* In4AlAs5 (space group R3m): MACE-MPA-0 (machine-learned potential) isotropic shear modulus μ (Hill approximation) 22.01 GPa, E_Hill 58.23 GPa, elastic tensor component C11 91.14 GPa, elastic tensor component C12 39.64 GPa, elastic tensor component C13 32.81 GPa, elastic tensor component C33 99.51 GPa
* Sn₂LaKO₆ (space group P4/mmm, no. 123): MACE-MPA-0 (machine-learned potential) isotropic shear modulus μ (Hill approximation) 82.01 GPa, E_Hill 207.6 GPa, Poisson's ratio (Voigt–Reuss–Hill average) 0.266, polycrystalline longitudinal sound velocity 6.465 km s⁻¹, transverse acoustic velocity vT in polycrystalline form 3.652 km s⁻¹, elastic Debye temperature θD 504.1 K
* GaScY₆N₈ (space group C2/m, no. 12): PET-OMAD-S (machine-learned potential) isotropic shear modulus μ (Hill approximation) 99.54 GPa, E_Hill 249.3 GPa, Poisson's ratio (Voigt–Reuss–Hill average) 0.252, polycrystalline longitudinal sound velocity 7.118 km s⁻¹, transverse acoustic velocity vT in polycrystalline form 4.098 km s⁻¹, elastic Debye temperature θD 571.7 K
* In₂S₃ (diindium trisulfide) (space group R3̄m, no. 166): PBE+D3(BJ) isotropic shear modulus μ (Hill approximation) 23.82 GPa, E_Hill 60.04 GPa, elastic tensor component C11 114.3 GPa, elastic tensor component C12 43.32 GPa, elastic tensor component C13 18.64 GPa
* hexagonal diamond Si (space group P63/mmc): GFN1-xTB (tight binding) isotropic shear modulus μ (Hill approximation) 44.43 GPa, E_Hill 113.1 GPa, elastic tensor component C11 149.8 GPa, elastic tensor component C12 54.14 GPa, elastic tensor component C13 41.82 GPa, elastic tensor component C33 170.7 GPa; vs observed: Si (Fd-3m): shear modulus 66.7 GPa (298 K, Voigt-Reuss-Hill average), Young's modulus 162 GPa
* AlMo₃C₂ MAX phase: PET-OMat-S (machine-learned potential) isotropic shear modulus μ (Hill approximation) 104.0 GPa, E_Hill 267.8 GPa, elastic tensor component C11 325.6 GPa, elastic tensor component C12 116.5 GPa, elastic tensor component C13 168.1 GPa, elastic tensor component C33 345.6 GPa
* NiRu₂Ge₂Si (space group P3m1, no. 156): MACE-MPA-0 (machine-learned potential) isotropic shear modulus μ (Hill approximation) 10.27 GPa, E_Hill 30.29 GPa, elastic tensor component C11 241.8 GPa, elastic tensor component C12 207.3 GPa, elastic tensor component C13 176.3 GPa, elastic tensor component C33 223.0 GPa
* thortveitite (scandium pyrosilicate): CHGNet 0.3.0 (machine-learned potential) isotropic shear modulus μ (Hill approximation) 55.01 GPa, E_Hill 146.4 GPa, Poisson's ratio (Voigt–Reuss–Hill average) 0.331, polycrystalline longitudinal sound velocity 8.126 km s⁻¹, transverse acoustic velocity vT in polycrystalline form 4.085 km s⁻¹, elastic Debye temperature θD 598.8 K; vs observed: Young's modulus 229 GPa (beta (type C), ceramic, 300 K, nanoindentation)